3R-molybdenum diselenide, +0.5% biaxial strain parallel to (0001) by GFN1-xTB (tight binding) (remark: doubtful: it relaxed to a cell whose proportions differ from the given one's by over 8%) → volume 20 Å³ per atom
B2 cobalt aluminide, ε_[001] = +0.75%, uniaxial by GGA-PBEsol → volume 11 Å³ per atom
WMo3SeTe7 (Pm), +1% uniaxial strain along [100] by PBE+D3(BJ) → longest distance from Se to its first shell of neighbours 2.686 Å, mean transverse strain -0.334 %
tetragonal ordered Ga0.875Al0.125Bi (P-4m2) by GGA-PBEsol (remark: without LO-TO splitting) → highest zone-center phonon 291 cm⁻¹
CsCl-type nickel monosilicide by GGA-PBE → volume 11 Å³ per atom; vs experiment: NiSi (Pnma): volume 12.15 Å³/atom (diffraction)
barringerite (diiron phosphide), spin-paired calculation by GGA-PBEsol → density of states within about 0.2 eV of the Fermi level 1.517 states/eV per atom, energy relative to the ferromagnetic start 62.61 meV per Fe atom
HFeSe2 (Pnnm) by GGA-PBEsol → density of states within about 0.2 eV of the Fermi level 0.452 states/eV per atom, spin polarisation near the Fermi level 8.12 %, largest spin moment on one atom 0.718 μB
tetragonal molybdenum monoarsenide (MoAs) (I41md) by PET-OMAD-S (machine-learned potential) → bulk modulus 189 GPa
rhombohedral AlBP2 (R3m) by MACE-MPA-0 (machine-learned potential) → formation energy -0.2 eV per atom
Ba2CuCrF8 (Fmmm), -1.5% biaxial strain in the (100) plane by PET-OMat-S (machine-learned potential) → volume 17 Å³ per atom
hexagonal osmium (Os) (P63/mmc), +1% biaxial strain parallel to (11-20) by GGA-PBE → lattice constant a 2.770 Å, lattice constant c 4.391 Å, density 21.82 g/cm³, mean distance to the nearest neighbour 2.710 Å, shortest distance from Os to its first shell of neighbours 2.710 Å, longest distance from Os to its first shell of neighbours 2.770 Å; vs experiment: unstrained Os (hcp, P63/mmc): a = 2.734, c = 4.32 Å, density 22.57 g/cm³ (293 K)
monoclinic ordered W0.25Mo0.75S1.5Se0.5 (Cm) by PBE+D3(BJ) → volume 18 Å³ per atom
rhombohedral Ga2InYN4 (R3m) by WC → calculated band gap 0.9 eV
CuPt-ordered Ga0.5Al0.5As (R3m) by GGA-PBEsol → lattice constant a 4.022 Å, lattice constant c 19.70 Å, density 4.450 g/cm³, mean distance to the nearest neighbour 2.461 Å
tetragonal GeScSbSe4 (I-4m2), ε_[001] = -2.4%, uniaxial by GGA-PBEsol → volume 24 Å³ per atom
trigonal MoIn2O6 (P-31m) by vdW-DF-C09 → volume 12 Å³ per atom
orthorhombic WHf3Si8 (Amm2) by GGA-PBEsol → volume 15 Å³ per atom
tetragonal ordered Hf0.5Zr0.5O2 (I41/a), ε_[001] = +1.6%, uniaxial by GGA-PBE → calculated band gap 4.4 eV
tetragonal ordered Ta0.5Nb0.5C (P4/mmm), ε_[110] = +0.75%, uniaxial by TPSS → density of states within about 0.2 eV of the Fermi level 0.336 states/eV per atom, mean Fermi velocity 8.602 10⁵ m/s, energy relative to the unstrained cell 0.997 meV/atom, uniaxial stress, positive in tension 4.253 GPa
alpha-Si3N4 (P31c), -0.5% biaxial strain in the (0001) plane by GGA-PBEsol → volume 10 Å³ per atom; vs experiment: unstrained Si3N4 (P31c): volume 10.49 Å³/atom (diffraction)
monoclinic AlBiSc2O6 (Cm) by mBJ → hole mass (harmonic mean over directions) 1.401 m_e
ZrHf2S6 (P-3m1) by PBE+rVV10L (remark: doubtful: it includes the strain energy of another functional's geometry) → formation energy -1.6 eV per atom
lanthanum dititanate pyrochlore by r²SCAN → density 5.685 g/cm³, mean distance to the nearest neighbour 2.065 Å, lattice constant a 10.43 Å, mean distance from the Ti site to its 6 nearest neighbours 1.992 Å; vs experiment: La2Ti2O7 (monoclinic layered perovskite, P21): density 5.78 g/cm³ (theoretical density from unit cell)
tetragonal NbZrHf2O8 (P-4m2) by GGA-PBEsol → formation energy -3.3 eV per atom